{"compound": "Ti2AuAgAl2", "space_group": "P-6m2", "method": "PET-OMAD-S (machine-learned potential)", "volume [Å³ per atom]": 16.0}
{"compound": "MgHgSn2P4", "space_group": "I-4", "system": "+1.6% uniaxial strain along [001]", "method": "DFT-PBEsol", "remark": "without LO-TO splitting", "highest zone-center phonon [cm⁻¹]": 361}
{"compound": "AuIrS2", "space_group": "No. 166", "method": "r2SCAN0", "calculated smallest direct gap [eV]": 3.568}
{"compound": "CsYMgSe3", "space_group": "No. 63", "method": "optB88-vdW", "calculated band gap [eV]": 2.52}
{"compound": "BaSi3In", "space_group": "Fmm2", "method": "DFT (r2SCAN)", "density of states within about 0.4 eV of the Fermi level [states/eV per atom]": 0.319}
{"compound": "PdS2F", "space_group": "No. 20", "method": "DFT (r2SCAN)", "density of states within about 0.2 eV of the Fermi level [states/eV per atom]": 0.350}
{"compound": "WMoGe4", "space_group": "No. 12", "method": "GAM", "formation energy [eV per atom]": -0.26}
{"compound": "Ba2SrCu6Ga3", "space_group": "No. 12", "method": "r2SCAN+SOC", "volume [Å³ per atom]": 21.9}
{"compound": "SrPdZn4", "space_group": "P-6m2", "method": "PET-OMat-S (machine-learned potential)", "lowest optical phonon at the zone centre (negative if imaginary) [cm⁻¹]": 82.92}
{"compound": "Ta2Se", "space_group": "No. 129", "system": "ε_biax = +2% in the (001) plane", "method": "r2SCAN+D3(BJ)", "density of states within about 0.2 eV of the Fermi level [states/eV per atom]": 0.535, "energy relative to the unstrained cell [meV/atom]": 16.05, "mean in-plane stress, positive in tension [GPa]": 6.898}
{"compound": "Ca2OTe", "space_group": "P4/nmm", "method": "DFT (LDA)", "hole mass (harmonic mean over directions) [m_e]": 0.665, "shear modulus (Hill average) [GPa]": 21.85, "Young's modulus (Hill average) [GPa]": 58.72, "elastic constant C11 [GPa]": 94.87, "elastic constant C12 [GPa]": 89.14}
{"compound": "La2OS2", "space_group": "No. 72", "method": "DFT-PBEsol", "lowest optical phonon at the zone centre (negative if imaginary) [cm⁻¹]": 89.77}
{"compound": "Sn2As2Te5", "space_group": "No. 8", "method": "DFT (r2SCAN)", "remark": "without LO-TO splitting", "highest zone-center phonon [cm⁻¹]": 168}
{"compound": "FePtNi10", "space_group": "No. 12", "system": "uniaxially strained by -1.6% along [010]", "method": "SevenNet-0 (machine-learned potential)", "energy relative to the unstrained cell [meV/atom]": 0.919, "uniaxial stress, positive in tension [GPa]": -1.574}
{"compound": "MoNiAl2", "space_group": "Fm-3m", "system": "+2% biaxial strain in the (001) plane", "method": "HSE03", "lowest optical phonon at the zone centre (negative if imaginary) [cm⁻¹]": 177.7}
{"compound": "AgAlS2", "space_group": "No. 33", "method": "PET-MAD-S 1.6 (machine-learned potential)", "volume [Å³ per atom]": 21.4, "experiment": "AgAlS2 (P3m1): volume 18.14 Å³/atom (diffraction)"}